| Formula | Symmetry | Case | Functional | Remark | IP [eV] | experiment |
|---|---|---|---|---|---|---|
| orthorhombic thallium(I) iodide | - | two-dimensional crystal, 1-layer-thick film | r2SCAN | - | 5.41 | TlI (Cmcm): ionisation energy = 5.6 eV (p-type) |
| (101̄0) wurtzite lithium chloride surface | - | 13.6 Å thick film | HSE06@PBE | - | 8.51 | - |
| (1 0 0) orthorhombic SnSi surface | Pmma | H-terminated 8.4 Å slab | PBE | - | 4.59 | - |
| (112̄0) trigonal In₃PAsSb surface | P3m1 | 8.9 Å thick film | PBE | - | 4.85 | - |
| trigonal WSSe | P3̄m1 | two-dimensional crystal, 5-layer stack | r²SCAN+rVV10 | doubtful | 4.68 | - |
| mohite (dicopper tin trisulfide) | - | (0 1 0) facet, 17.2 Å thick film | PBE+D3 | - | 4.93 | Cu2SnS3 (Cc): ionisation energy = 5.18 eV (powder, photoemission yield spectroscopy) |
| trigonal InGaS₂ | P3̄m1 | two-dimensional crystal, 2-layer stack | PBEsol+D3(BJ) | - | 5.81 | - |
| rhombohedral BiSbTe₂Se | R3m | two-dimensional crystal, 3-layer stack | r²SCAN+D3(BJ) | doubtful | 5.63 | - |
| ZrSnN₂Cl₂ | - | two-dimensional crystal | PBE | - | 7.24 | - |
| (0 1 0) monoclinic In₂GaAlP₄ surface | Cm | 4.0 Å thick film | PBEsol | - | 5.60 | - |
| (1 0 0) monoclinic Sc₂InAl₂N₅ surface | C2/m | 17.6 Å thick film | LDA | - | 4.25 | - |
| (1 0 0) orthorhombic Sr₄MgZnN₄ surface | Cmmm | 8.1 Å thick film | r2SCAN | - | 3.21 | - |
| GaAlSbBi | - | (112̄0)-oriented film, around 9 Å in thickness, indices relative to the ordered structure's axes, outermost Bi exchanged for P | PBE+D3(BJ) | - | 4.77 | - |
| alpha-quartz GeO2 | P3221 | (0001) surface, 9.5 Å film | PBE+D3(BJ) | - | 8.31 | - |
| rhombohedral BiSbSe₂Te | R3m | two-dimensional crystal, 2-layer stack | HSE06@PBE | - | 5.65 | - |
| monoclinic yttrium niobate (YNbO₄) | P2/c | (0 0 1) facet, 10.5 Å thick film | HSE06@PBE | - | 8.40 | - |
| magnesium metasilicate (MgSiO₃) | - | (001)-oriented film, ca. 7 Å thick, outermost oxygen exchanged for selenium | HSE06@PBE | - | 5.52 | - |
| orthorhombic Sn₂AsBr | Pmn2₁ | two-dimensional crystal, 1-layer-thick film | rev-vdW-DF2 | - | 5.35 | - |
| 1T-tin diselenide | - | two-dimensional crystal, 2-layer stack | HSE06@PBE | - | 6.43 | - |
| monoclinic BiSbTe₃ | P2₁/m | two-dimensional crystal, 1-layer-thick film | PBE+D3(BJ) | - | 5.10 | - |
| orthorhombic strontium chloride (SrCl₂) | Pnnm | (0 1 0) facet, 13.3 Å thick film | r²SCAN+D3(BJ) | - | 7.87 | - |
| (112̄0) hexagonal SiPb surface | P6₃mc | 8.8 Å thick film | PBE+D3(BJ) | - | 4.52 | - |
| (0 1 0) orthorhombic In₃AsSb₂ surface | Imm2 | 13.5 Å thick film | HSE06 | - | 4.95 | - |
| (0 1 0) monoclinic CsInSe₃ surface | P2₁/c | 11.8 Å thick film | HSE06@PBE | - | 5.30 | - |